DFT results

MgScNiCu (F-43m, cubic); MACE-MPA-0 (machine-learned potential); shear modulus (Hill average) 33.93 GPa; Young's modulus (Hill average) 88.76 GPa; elastic constant C11 107.3 GPa; elastic constant C12 61.96 GPa; elastic constant C44 44.43 GPa; Poisson's ratio (Hill average) 0.308
paramontroseite vanadium dioxide (Pnma, orthorhombic), -2.4% biaxial strain in the (010) plane; r2SCAN; lowest optical phonon at the zone centre (negative if imaginary) 50.64 cm⁻¹
BaScAu2Ga2 (P-3m1, trigonal); HSE06; formation energy -0.77 eV/atom
TiOs2Pb (Fm-3m, cubic); HISS (remark: doubtful); computed band gap 0.76 eV
ZnGe (C2/m); LDA; volume 18.6 Å³/atom
K2BaO2 (P-3m1); PBEsol (remark: without LO-TO splitting); highest zone-center phonon 339 cm-1
GaScGe2O7 (C2); r2SCANh; computed band gap 5.14 eV
BaYAgSTe2 (Cmcm, orthorhombic); r2SCAN; mean electronic relative permittivity 7.285; long-wavelength refractive index (mean over directions) 2.699
ReOs (Pmma); PBEsol; bulk modulus 426 GPa
Hf2AgCu (P4mm, tetragonal); LDA; formation energy -0.15 eV/atom
Cs3RbAu2P2 (Pm); r2SCAN (remark: without LO-TO splitting); highest zone-center phonon 295 cm-1
HfZrO4 (I-4m2), -0.75% biaxial strain in the (001) plane; vdW-DF-C09; computed smallest direct gap 4.236 eV
MoP (P-6m2); PET-OMAD-S (machine-learned potential); volume 14.1 Å³/atom [observed: volume 14.35 Å³/atom (diffraction)]
La2Ag2ZnHgGa4 (C222); r2SCAN; formation energy -0.51 eV/atom
YZrB4 (P6/mmm, hexagonal), 1 + 1 superlattice; HSE06; volume 11.0 Å³/atom
Nb6RuIr (Pm-3, cubic); PBEsol; formation energy -0.33 eV/atom
Ba5Ca (P4/mmm, tetragonal); PBEsol; volume 55.2 Å³/atom
CuAlBr4 (copper(I) tetrabromoaluminate) (I-4, tetragonal); LDA; computed band gap 2.19 eV [observed: CuAlBr4 (P-42c): optical gap 4.39 eV (powder, diffuse reflectance onset)]
CdI2-type nickel dioxide; DSH; computed smallest direct gap 3.460 eV
Po3TeSe8 (P2/m, monoclinic); HSE06+D3(BJ) (remark: doubtful: it includes the strain energy of another functional's geometry); energy of mixing from TeSe2 and PoSe2 in the R-3m structure 2.428 meV/atom
SrCaSe6 (P-4, tetragonal); PET-OMat-S (machine-learned potential) (remark: without LO-TO splitting); highest zone-center phonon 241 cm-1
Cd3WN4 (I-42m); PET-MAD-S 1.6 (machine-learned potential); lowest optical phonon at the zone centre (negative if imaginary) 88.93 cm⁻¹
Nb3Mo (P4/mmm); LDA+SOC; density of states within about 0.4 eV of the Fermi level 1.139 states/eV per atom
MgZr2Rh (P4mm, tetragonal); PET-OMAD-S (machine-learned potential); elastic constant C44 59.53 GPa; Poisson's ratio (Hill average) 0.277; longitudinal speed of sound in a polycrystal 4.733 km/s; transverse speed of sound in a polycrystal 2.627 km/s; elastic Debye temperature 325.8 K